Sr2PbO4-type cadmium stannate was studied in HSE06@PBE, where its theoretical energy band gap equals 1.82 eV. A (0001)-oriented surface of alpha-quartz silica (5.5 Å thick) was studied in HSE06, where its theoretical E_g (direct) equals 5.356 eV. Measurements on bulk SiO2 (P42/mnm) find an optical gap of 8.75 eV (single crystal, 290 K, optical absorption threshold). A neutral O vacancy (next to 1 Si) in Zn4SnSiO8 in I-4 (28-atom cell, from the pure elements) was studied in PBEsol+D3(BJ) (remark: doubtful: it includes the strain energy of another functional's geometry), where its formation enthalpy equals 5.20 eV. Within PET-MAD-S 1.6 (machine-learned potential), bcc indium is found to have a mean atomic volume of 26.4 Å³/atom. When In (I4/mmm) is measured, the volume is 26.02 Å³/atom (diffraction). Within RPBE, a (001)-oriented surface of clausthalite (lead selenide) (9.1 Å thick) is found to have a VBM depth below vacuum of 4.25 eV. In3Al2GaAs3Sb3 in Cm was studied in PET-MAD-S 1.6 (machine-learned potential), where its bulk elastic modulus equals 52 GPa. A sheet of BiSbTe2Se in R3m (3 layers) was studied in HSE06@PBE, where its theoretical E_g (direct) equals 0.401 eV. Within r2SCAN, Sn3SiGe2C2 in No. 35 is found to have a D(E) averaged from about 0.4 eV below to about 0.4 eV above E_F of 0.239 states/eV per atom and a max. Γ phonon freq. (computed cell) of 682.4 cm⁻¹. FeCo3 in Fm-3m was studied in MACE-MPA-0 (machine-learned potential), where its mean atomic volume equals 11.4 Å³/atom. Within LDA, orthorhombic cobalt monophosphide (remark: doubtful: it includes the strain energy of another functional's geometry) is found to have a formation energy from the elements of -0.76 eV atom⁻¹. Experimentally, CoP (Pnma) has a formation enthalpy of -125.5 kJ/mol (MnP type, from red phosphorus). S substituting for Se (next to 3 Mo) in TiMoSe4 in P-6m2 (1 in 16) was studied in PBE+D3(BJ), where its a-axis length equals 3.346 angstrom, its unit cell dimension c equals 12.47 angstrom, its ⟨d⟩ from the doped site to its 3 NNs equals 2.416 angstrom and its relative change in volume per atom equals -0.681 %. The neutral Te vacancy in pyrite-type rhodium ditelluride (tellurium-rich, 24 atoms/cell) was studied in r2SCAN, where its formation enthalpy equals 1.75 eV. S-site Cl in Li5CuO2S in No. 123 (site fraction 1/4) was studied in PBE, where its ΔE_sub equals 0.68 eV. A sheet of InGa3Se2S2 in Pm (1 layer) was studied in HSE06@PBE, where its VBM depth below vacuum equals 6.44 eV. Within MEAM (force field), MnFe3 in No. 65 is found to have a mean atomic volume of 11.9 Å³/atom. Within PBEsol, a (110)-oriented surface of LiZn in No. 221 (8.6 Å thick) is found to have a D(E) averaged from about 0.2 eV below to about 0.2 eV above E_F of 0.482 states/eV per atom. Within PBE, a (001) film of Fe (about 10 Å thick, with Co for the outermost Fe) is found to have a D(E) averaged from about 0.2 eV below to about 0.2 eV above E_F of 1.005 states/eV per atom, a spin polarization near E_F of -12.82 % and a maximum atom-resolved spin moment of 2.528 Bohr magnetons. A (001)-oriented surface of AgReO4 (silver perrhenate) in No. 88 (11.3 Å thick) was studied in SCAN (remark: doubtful: it includes the strain energy of another functional's geometry), where its specific surface energy equals 0.31 J/m². AlBAs2 in No. 160 was studied in PBE, where its theoretical E_g (direct) equals 0.453 eV. Within r2SCAN+rVV10, the (100) surface of CoAuSi2 in Pmn21 (5.2 Å film) is found to have a D(E) averaged from about 0.2 eV below to about 0.2 eV above E_F of 0.448 states/eV per atom. Within PW91, a (010)-oriented surface of PtNiGe2 in No. 26 (11.9 Å thick) is found to have a work function φ of 4.54 eV. Within rev-vdW-DF2, a sheet of WMoO6 in No. 38 (layer count 1) (remark: doubtful) is found to have a VBM depth below vacuum of 8.21 eV. The (110) surface of fluorite-type CoSi2 in Fm-3m (5.6 Å film) was studied in LDA, where its D(E) averaged from about 0.2 eV below to about 0.2 eV above E_F equals 0.496 states/eV per atom. Within PBEsol, Ca8Bi4SO in No. 65 is found to have a directional harmonic mean hole mass ⟨1/m_h*⟩⁻¹ of 0.184 m0 and a mixing energy relative to Ca4Bi2O and Ca4Bi2S in the I4/mmm structure of -14.23 meV/atom.